| formula | symmetry | system | theory | remark | result | experiment |
|---|---|---|---|---|---|---|
| Ga₂Al₃PAs₄ | Imm2, No. 44 | - | GFN1-xTB (tight binding) | - | atomic volume 22.3 Å³ per atom | - |
| ZnCoCr3AlSe8 | R3m | - | r2SCAN | not the ground state | atomic volume 20.8 Å³ per atom | - |
| Ni₂Cu₄In₇Sn | Pm, No. 6 | - | PBEsol | - | mean density of states in a window of roughly ±0.4 eV centred on EF 0.429 states/eV per atom | - |
| HfSiTe | P4/nmm, No. 129 | same cell size and shape as HfSiSe | WC | - | mean density of states in a window of roughly ±0.2 eV centred on EF 0.238 states/eV per atom | - |
| Sc₃Ni₂Cu | P3̄m1, No. 164 | under biaxial strain of -1.6% in the (0001) plane | HISS | - | theoretical Eg 0.00 eV | - |
| MgCdHg₂Se₄ | P1̄, No. 2 | under biaxial strain of -1.2% in the (010) plane | HSE06 | - | theoretical Eg^dir 2.107 eV | - |
| Co₇Ir | I4/mmm, No. 139 | - | r2SCAN | - | atomic volume 11.5 Å³ per atom | - |
| Ru3Cu | Pmm2 | - | PBEsol | - | shear sound speed (polycrystalline) 3.193 km s⁻¹; θD^el 453.1 K | - |
| CsFeI₃ | P6₃/mmc, No. 194 | ferromagnetic | HSE06 | - | theoretical Eg 3.03 eV | - |
| 21R-SiC | - | ε_[11̄00] = -3%, uniaxial | PET-MAD-S 1.6 (machine-learned potential) | - | atomic volume 10.1 Å³ per atom | unstrained SiC (P3m1): volume = 10.35 Å³/atom (diffraction) |
| In₄SnC₂Se | P6̄m2, No. 187 | - | TM | - | atomic volume 18.6 Å³ per atom | - |
| In₂ZnN | Cmcm, No. 63 | - | vdW-DF | doubtful: it includes the strain energy of another functional's geometry | formation enthalpy 0.31 eV per atom | - |
| CdSnZn₂Te₄ | Fmm2, No. 42 | - | HSE06 | doubtful: it includes the strain energy of another functional's geometry | E − E(I4̄ ordering) 14.39 meV/atom | - |
| Ru₂Mo₂Si₃Ge | P4mm, No. 99 | - | LDA | - | formation enthalpy -0.35 eV per atom | - |
| TiPt₈ | I4/mmm, No. 139 | - | r2SCAN | - | mean density of states in a window of roughly ±0.2 eV centred on EF 0.888 states/eV per atom | - |
| HfSiO4 | F-43m | -2.4% uniaxial strain along [110] | AM05 | - | energy relative to the unstrained structure 2.722 meV/atom; longitudinal stress in uniaxial tension (+) or compression (−) -1.554 GPa | - |